Task: estimate the LDA result for Be2PbGe2 (P4/nmm, tetragonal) (under uniaxial strain of +1.5% in the [100] direction).
Answer: c lattice constant 9.990 angstrom, mass per unit volume 7.548 g/cc, mean nearest-neighbour distance 2.503 angstrom, shortest Pb nearest-neighbour distance 3.057 angstrom, longest Pb–X distance (X = first-shell neighbor) 3.310 angstrom and average Poisson strain -0.508 %

Task: estimate the PBE result for Ti2CaBaO6 (I4mm, tetragonal) (remark: doubtful).
Answer: c lattice constant 8.820 angstrom

Task: estimate the PBEsol result for HfZrSr2O6 (I4/m, tetragonal) ((110) in-plane biaxial strain of -1.5%).
Answer: c lattice constant 8.173 angstrom, mass per unit volume 6.748 g/cc, mean nearest-neighbour distance 2.154 angstrom, shortest O nearest-neighbour distance 2.038 angstrom, longest O–X distance (X = first-shell neighbor) 2.102 angstrom and strain along the (110) plane normal 0.872 %

Task: estimate the PBEsol result for hexagonal-diamond Ge (P63/mmc, hexagonal) (under uniaxial strain of +0.8% in the [11-20] direction).
Answer: c lattice constant 6.594 angstrom, mass per unit volume 5.229 g/cc, mean nearest-neighbour distance 2.458 angstrom, shortest Ge nearest-neighbour distance 2.458 angstrom, longest Ge–X distance (X = first-shell neighbor) 2.473 angstrom and average Poisson strain -0.163 %
As measured, Ge (P63/mmc) has a = 3.986, c = 6.577 Å (nanostructure, synchrotron X-ray diffraction). As measured, unstrained Ge (diamond cubic, Fd-3m) has a density of 5.35 g/cm³ (given as specific gravity).

Task: estimate the PBEsol result for pre-perovskite PbTiO3 (I4/m) (+2% biaxial strain in the (110) plane).
Answer: c lattice constant 3.848 angstrom, mass per unit volume 6.774 g/cc, mean nearest-neighbour distance 1.922 angstrom, shortest Pb nearest-neighbour distance 2.230 angstrom, longest Pb–X distance (X = first-shell neighbor) 2.612 angstrom and strain along the (110) plane normal -1.310 %
In experiments on unstrained PbTiO3 (P4mm), the density is 7.72 g/cm³ (ceramic). In experiments on unstrained PbTiO3 (I4/m), a = 12.385, c = 3.82 Å (293 K, diffraction).

Q: What does PBEsol give for AlInCu2O4 (P-3m1, trigonal) ((10-10) in-plane biaxial strain of -1.5%)?
A: The c lattice constant is 11.35 angstrom, the mass per unit volume is 5.997 g/cc, the mean nearest-neighbour distance is 1.870 angstrom, the shortest Cu nearest-neighbour distance is 1.813 angstrom and the longest Cu–X distance (X = first-shell neighbor) is 1.819 angstrom.

Task: estimate the r²SCAN+D3(BJ) result for trigonal Se (P3221).
Answer: c lattice constant 5.022 angstrom, mass per unit volume 4.855 g/cc, mean nearest-neighbour distance 2.384 angstrom and closest interatomic contact involving selenium 2.384 angstrom
Experimentally, it has a = 4.364, c = 4.959 Å (gray, hexagonal) and a density of 4.79 g/cm³ (α, blue, hexagonal, 293 K).

Task: estimate the PBE result for HfBa2S4 (I4/mmm, tetragonal) ((100) in-plane biaxial strain of -0.75%).
Answer: c lattice constant 15.66 angstrom, mass per unit volume 5.023 g/cc, mean nearest-neighbour distance 2.662 angstrom, longest Ba–X distance (X = first-shell neighbor) 3.519 angstrom and strain along the (100) plane normal 0.344 %
Measurements on unstrained HfBa2S4 (I4/mmm) find a = 4.834, c = 15.842 Å (powder X-ray diffraction).

Q: What does PBEsol give for HfSi2N4 (R3m, rhombohedral) (remark: doubtful)?
A: The c lattice constant is 14.91 angstrom.

Q: What does PBEsol give for Zr2SrBaO6 (P4/mmm, tetragonal) (under uniaxial strain of -0.8% in the [100] direction)?
A: The c lattice constant is 8.327 angstrom, the mass per unit volume is 5.845 g/cc, the mean nearest-neighbour distance is 2.238 angstrom, the shortest O nearest-neighbour distance is 2.055 angstrom, the longest O–X distance (X = first-shell neighbor) is 2.108 angstrom and the average Poisson strain is 0.157 %.

Q: What does PBEsol give for MgGeTi2O6 (R3, rhombohedral) ((11-20) in-plane biaxial strain of +1.5%)?
A: The c lattice constant is 14.43 angstrom, the mass per unit volume is 4.339 g/cc, the mean nearest-neighbour distance is 1.922 angstrom, the shortest O nearest-neighbour distance is 1.855 angstrom, the longest O–X distance (X = first-shell neighbor) is 2.446 angstrom and the strain along the (11-20) plane normal is -1.357 %.

Q: What does PBEsol give for Ba2TaSnO6 (P4/mmm) (-1.2% biaxial strain in the (100) plane)?
A: The c lattice constant is 8.329 angstrom, the mass per unit volume is 7.812 g/cc, the mean nearest-neighbour distance is 2.197 angstrom, the shortest Ba nearest-neighbour distance is 2.899 angstrom, the longest Ba–X distance (X = first-shell neighbor) is 2.970 angstrom and the strain along the (100) plane normal is 0.606 %.